Calculated properties

compound, symmetry, system, method, remark, result, experiment
monoclinic FeCr(PO4)2, P21/m, -, "r2SCAN, with a whole hole", -, full-core-hole (FCH) O 1s photoabsorption cross section at the lowest-energy peak 0.342 Mb; energy of the first absorption maximum at the oxygen K edge in the full-core-hole (FCH) approximation 532.54 eV; energy of the first inflection in the oxygen K-edge XANES in the full core-hole (FCH) approximation 530.9 eV; position of the oxygen K-edge absorption maximum in the full core-hole (FCH) approximation 536.7 eV, -
hexagonal SrZnOS, P63mc, -, r2SCAN meta-GGA, -, density 4.35 g/cm^3; E_hull (compound itself excluded from the hull) -3 meV atom⁻¹; atomisation energy per atom 4.32 eV atom⁻¹, -
monoclinic Fe2O(PO4), C2/c, -, r2SCAN+U, -, "maximum local magnetic moment 3.93 μ_B; saturation magnetic polarisation Js 0.00 T; lowest energy among non-FM spin configurations, referenced to FM -58 meV per magnetic atom", "Fe2O(PO4) (Pnma): ordered moment = 4.22 μB (for Fe, the larger of two iron sites, at 12.1 K)"
tetragonal strontium zirconium oxide Sr2ZrO4, P42/ncm, temperature: 300, HSE06 hybrid DFT, -, "largest principal value of the lattice thermal conductivity tensor at 300 K (HSE06, phonon BTE) 2.18 W/(m K); direction-averaged LTC in the isotopically pure limit at 300 K (phonon BTE at the HSE06 level) 1.85 W/(m K); Γ_4ph/Γ_total of heat-carrying modes (300 K, BTE, HSE06) 16.8 %; phonon MFP at 50% of cumulative κL at 300 K from the HSE06 Boltzmann transport equation 1.7 nm; BTE-calculated a-axis lattice thermal conductivity κL at T = 300 K at the HSE06 level 2.18 W/(m K); κ_lat along the b axis at 300 K from the phonon Boltzmann equation in HSE06 2.18 W/(m K)", -
CuMnGaS3, Cm, -, Boltzmann equation in r2SCAN, without scattering by spins, max-to-min anisotropy ratio of the phonon thermal conductivity at 300 K from r²SCAN BTE calculations 1.23; 300 K lattice thermal conductivity (LTC) in the lowest-κ direction from r2SCAN Boltzmann transport calculations 6.97 W/(m K); average lattice thermal conductivity at 300 K from the Boltzmann transport equation with r2SCAN 7.68 W/(m K), -
monoclinic yttrium hafnium nitride Y5HfN5, C2/m, (010) face, r2SCAN meta-GGA, -, surface energy 1.04 J m⁻², -
trigonal neodymium aluminum germanide NdAl2Ge2, P-3m1, (0001) face, r2SCAN+rVV10, -, workfunction 4.28 eV, -
monoclinic calcium nickel oxide Ca2Ni3O8, C2/m, -, the Bethe-Salpeter equation for an X-ray absorption spectrum (on r2SCAN's bands), at one of O's 3 sites, BSE absorption cross-section at the first O K-edge peak 3.16 Mb, -